Simulation summary

* CrB-type AlHf (space group Cmcm, No. 63): PBEsol formation energy -0.40 eV per atom [experimental value: formation enthalpy -79.79 kJ/mol, or -0.4135 eV/atom (direct synthesis calorimetry)]
* Ti₁₆CdCa₇O₄₀ (space group Fmm2, No. 42): r²SCANh formation energy -3.34 eV per atom
* TiTaTe4 (space group P-3m1): r²SCAN+rVV10 formation energy -0.61 eV per atom
* L12 InNi₃: r2SCAN formation energy -0.04 eV per atom [experimental value: InNi3 (P63/mmc): formation enthalpy -46.93 kJ/mol, or -0.1216 eV/atom (298.15 K, experimental value quoted from Schmid)]
* GdO₂H₂Cl (space group P2₁/m, No. 11): r2SCAN formation energy -2.27 eV per atom
* ordered Cu₂ZnGe₀.₈₇₅Si₀.₁₂₅S₄ (space group P4̄2m, No. 111): r²SCANh formation energy -0.62 eV per atom
* SnNiY (space group Pnma, No. 62): r²SCAN+rVV10 formation energy -0.73 eV per atom
* NaAlTe2 (space group I4/mcm): HSE06 formation energy -0.81 eV per atom
* Sc3Co2Ge3 (space group Cmcm): r2SCAN formation energy -0.73 eV per atom
* GaO(CH₄N₂)(CH₄PO₃N₂)(CH₅PO₃N₂)₂(OH)₂ (space group P1, No. 1): r²SCAN+rVV10 formation energy -0.83 eV per atom
* TaAlO₄ (space group C2/m, No. 12): HSE06 formation energy -3.06 eV per atom
* Nb₇Si₈PO₃₂ (space group Fmm2, No. 42): r2SCAN formation energy -2.70 eV per atom